Q: What does r²SCAN+rVV10 give for the (111) surface of SiClF3 (Cmc21)?
A: The surface energy is 0.1 J/m2.

Task: estimate the the RPA on the spins' coupling (on r²SCAN+U's orbitals) result for trigonal MnCr$_2$O$_8$ (P$\bar{3}$) (remark: too small to rank the orders).
Answer: lead of parallel spins by the RPA 0.0 meV per magnetic atom

Q: What does r²SCAN+rVV10 give for Cd2TeSe (P-4m2)?
A: The formation energy is -0.6 eV/atom.

Q: What does r²SCAN give for orthorhombic NbPtGe (Pnma)?
A: The bulk modulus is 204 GPa.

Task: estimate the r²SCAN result for a (010) slab of monoclinic V$_5$Pt (C2/m).
Answer: surface energy 3.0 J/m2

Task: estimate the r²SCAN result for tetragonal Ra$_2$HBr$_2$F (P4/nmm).
Answer: formation energy -2.5 eV/atom

Task: estimate the r²SCAN+rVV10 result for the (101) surface of realgar (As4S4) (P21/c).
Answer: surface energy 0.2 J/m2

Task: estimate the the RPA on formation and cohesion (on r²SCAN's orbitals) result for tetragonal LaScSi (I4/mmm).
Answer: formation energy by the RPA -0.63 eV per atom

Task: estimate the r²SCAN+rVV10 result for BiInTe (P3m1).
Answer: density 6.90 g/cm³, energy above competing phases 37 meV/atom, cohesive energy 2.83 eV/atom and states at Fermi level 0.05 per eV per atom

Q: What does r²SCAN+U with independent particles and HSE06's gap, where absorption reaches 1 per μm give for monoclinic Mg$_3$FeO$_4$ (C2/m) (gap: HSE06, wavelength: 589, thickness: 500) (remark: 1.53 eV above the gap)?
A: The photon energy at which absorption reaches 1 per μm is 4.42 eV.

Task: estimate the r²SCAN+rVV10 result for triclinic Ca$_4$ZrN$_4$ (P$\bar{1}$).
Answer: density 3.37 g/cm³, energy above competing phases 2 meV/atom and cohesive energy 5.15 eV/atom

Task: estimate the r²SCAN result for triclinic Ti$_8$GeSi$_7$ (P$\bar{1}$).
Answer: bulk modulus 152 GPa

Task: estimate the r²SCAN result for cubic Ti$_2$NbZn (F$\bar{4}$3m).
Answer: density 6.31 g/cm³, energy above competing phases 180 meV/atom, cohesive energy 4.27 eV/atom and states at Fermi level 0.95 per eV per atom

Q: What does r²SCAN+rVV10 give for rhombohedral ZrNBr (R$\bar{3}$m)?
A: The volume is 19 Å³/atom.
Measurements on ZrNBr (Pmmn) find a volume of 21.37 Å³/atom (diffraction).

Task: estimate the r²SCAN result for monoclinic Zr$_4$Co$_2$In$_4$Sb (P2/m).
Answer: shear modulus 57 GPa and Young's modulus 145 GPa

Task: estimate the r²SCAN+U result for monoclinic ZrVO$_4$ (P2/c).
Answer: bulk modulus 235 GPa

Q: What does r²SCAN give for a (0001) slab of rhombohedral Ca$_3$YNi$_8$ (R3m)?
A: The surface energy is 1.1 J/m2.

Q: What does r²SCAN+rVV10 give for triclinic MnC4N4H20Te2 (P-1, triclinic)?
A: The shear modulus is 5 GPa and the Young's modulus is 14 GPa.

Task: estimate the r²SCAN result for a (110) slab of cubic Li$_6$O(PO$_4$)Br (F$\bar{4}$3m).
Answer: surface energy 0.7 J/m2

Q: What does r²SCAN+rVV10 give for white P (P-1)?
A: The bulk modulus is 10 GPa.
As measured, P (black, Cmce) has a bulk modulus of 30 GPa.

Q: What does r²SCAN+rVV10 give for CuPN2 (I-42d)?
A: The formation energy is -0.3 eV/atom.

Task: estimate the the RPA on formation and cohesion (on r²SCAN's orbitals) result for permingeatite (Cu$_3$SbSe$_4$).
Answer: cohesive energy by the RPA 2.97 eV per atom and formation energy by the RPA -0.22 eV per atom
In the lab, Cu3SbSe4 (I-42m) shows a formation enthalpy of -178.6 kJ/mol (powder, 298 K, EMF).

Task: estimate the diffusion Monte Carlo on cohesion (with LDA's fixed nodes, against r²SCAN+rVV10) result for monoclinic C$_2$SF$_6$ (P2$_1$/m).
Answer: correction by diffusion Monte Carlo to the cohesive energy -0.11 eV per atom

Task: estimate the r²SCAN result for a (011) slab of triclinic KSb$_2$Se$_4$ (P$\bar{1}$).
Answer: surface energy 0.1 J/m2

Task: estimate the r²SCAN result for tetragonal Ba$_3$Ni$_2$O$_6$ (I4/mmm).
Answer: shear modulus 51 GPa and Young's modulus 131 GPa

Task: estimate the r²SCAN result for a (112) slab of tetragonal Pt$_9$In$_2$Bi (P4/mmm).
Answer: surface energy 1.4 J/m2

Q: What does r²SCAN give for Mn2FeB2 (P4/mbm)?
A: The formation energy is -0.3 eV/atom.

Q: What does r²SCAN+rVV10 give for cubic Sb$_2$O$_3$ (Fd$\bar{3}$m)?
A: The bulk modulus is 25 GPa.
Measurements on Sb2O3 (Fd-3m) find a bulk modulus of 20 GPa (powder, X-ray diffraction in a diamond anvil cell).

Task: estimate the r²SCAN result for trigonal Li$_4$MgGe (P$\bar{3}$m1).
Answer: bulk modulus 29 GPa

Task: estimate the AFQMC on the volume (with the RPA's size correction) result for cubic MgZrF$_6$.
Answer: bulk modulus by AFQMC 77.5 GPa, volume by AFQMC 15.72 Å³ per atom and correction by AFQMC to the volume -1.0 %

Task: estimate the r²SCAN+U result for α-MnMoO$_4$.
Answer: gain of a spin spiral over the lowest collinear order 0.0 meV per magnetic atom, twist of the spin spiral 0 ° per nm and angle from collinear of the spiral's nearest spins that turn 0.00 °

Q: What does r²SCAN give for SrBi2O6 (P-31m)?
A: The volume is 16 Å³/atom.
In the lab, it shows a volume of 15.77 Å³/atom (diffraction).